DFT results

Q: What does r2SCAN meta-GGA give for Pt$_{2}$NiB (space group #62)?
A: The density is 15.97 g/cm^3, the E$_{compound}$ − E$_{competing}$ phases is 81 meV per atom, the atomisation energy per atom is 5.72 eV/atom and the density of states at the Fermi energy is 0.58 per eV per atom.

Task: estimate the r2SCAN meta-GGA result for Zn$_{2}$Ni$_{4}$Y (space group #139).
Answer: magnetic moment 0.00 μ_B/atom

Q: What does an optimally tuned hybrid (PBE-based, with a spin-orbit correction) give for Be$_{2}$HgSe$_{3}$ (space group #20)?
A: The calculated optimally tuned hybrid-functional separation between the lowest direct gap and the fundamental gap is 0.00 eV.

Task: estimate the G0W0 from r²SCAN, before the exciton result for WBeO$_{4}$N$_{2}$ (space group #186).
Answer: calculated fundamental gap from G0W0 without electron–hole interaction 7.87 eV

Q: What does r2SCAN meta-GGA give for Ni2MnIn (space group Fm-3m)?
A: The formation energy from the elements is -0.20 eV/atom.
Experimentally, it has a formation enthalpy of -98 kJ/mol (give or take 0.021, by direct reaction calorimetry).

Q: What does r2SCAN meta-GGA give for Zn$_{4}$Ir$_{2}$Ni$_{3}$GeSb (space group #156) (remark: the magnetic order is undecided)?
A: The magnetic moment is 0.09 μ_B/atom.

Task: estimate the r²SCAN+rVV10, averaged at 300 K result for Li$_{2}$TeO$_{4}$ (space group #15).
Answer: ⟨m$_{h}$*⟩ 3.36 m₀

Task: estimate the r2SCAN meta-GGA result for orthorhombic NiGe.
Answer: shear modulus μ 70 GPa and E 182 GPa

Task: estimate the r2SCAN meta-GGA result for the (011) surface of Al$_{5}$Ir$_{3}$Os$_{6}$FeTa$_{2}$ZrHf$_{2}$ (space group #1) (treated as non-magnetic) (remark: may be polar).
Answer: surface energy 3.05 J/m2

Q: What does r2SCAN meta-GGA give for the (201) surface of Mn$_{16}$Ca$_{7}$SiAs$_{16}$ (space group #8)?
A: The surface energy is 0.61 J/m2.

Task: estimate the r²SCAN+rVV10 result for the (10-10) surface of Al$_{2}$Cs$_{3}$H$_{3}$F$_{6}$ (space group #176).
Answer: semilocal ionisation potential IP = E$_{vac}$ − E$_{V}$ 4.80 eV and electron affinity χ from a semilocal functional 0.49 eV

Task: estimate the r2SCAN meta-GGA result for Mn$_{5}$Ge$_{3}$ (space group #193).
Answer: formation energy from the elements -0.19 eV/atom

Task: estimate the r2SCAN meta-GGA result for Hg$_{2}$SiO$_{4}$ (space group #70).
Answer: volume per atom 14.3 Å^3/atom

Q: What does r²SCANh give for Sr$_{5}$Ag$_{6}$HgAs$_{6}$O$_{24}$ (space group #2)?
A: The magnetic moment is 0.00 μ_B/atom.

Task: estimate the r2SCAN meta-GGA result for Ni3Pd4 (space group C2/m).
Answer: magnetic moment 0.56 μ_B/atom

Q: What does r²SCAN+rVV10 give for SrCaTeSe (space group Pnma)?
A: The formation energy from the elements is -2.12 eV/atom.

Task: estimate the r2SCAN meta-GGA result for AuCa$_{2}$Sb (space group #225).
Answer: formation energy from the elements -1.02 eV/atom

Q: What does r2SCAN meta-GGA give for GdLu6AlMo12O48 (space group P1)?
A: The density is 4.01 g/cm^3, the E$_{compound}$ − E$_{competing}$ phases is 8 meV per atom and the atomisation energy per atom is 6.16 eV/atom.

Q: What does r2SCAN meta-GGA give for the (100) surface of Al$_{2}$Mn$_{2}$Si (space group #129)?
A: The surface energy is 1.66 J/m2.

Task: estimate the r²SCAN+rVV10 result for the (210) surface of CrRb$_{3}$Se$_{4}$ (space group #62).
Answer: workfunction 4.12 eV

Q: What does r2SCAN meta-GGA give for the (103) surface of Pd2Al (space group I4/mmm)?
A: The surface energy is 1.56 J/m2.

Task: estimate the r2SCAN meta-GGA result for BeRuDySi (space group #11) (remark: 4f moments left out).
Answer: magnetic moment 0.00 μ_B/atom

Task: estimate the r²SCAN+U+rVV10 result for Ti$_{2}$O$_{3}$ (space group #15) (remark: the magnetic order is undecided).
Answer: site magnetic moment (max.) 0.61 μB, magnetization 0.00 T and FM stabilisation energy against the most favourable competing order -1 meV per magnetic atom

Task: estimate the r2SCAN meta-GGA result for W$_{2}$NbBaN$_{6}$ (space group #193) (remark: the magnetic order is undecided).
Answer: magnetic moment 0.28 μ_B/atom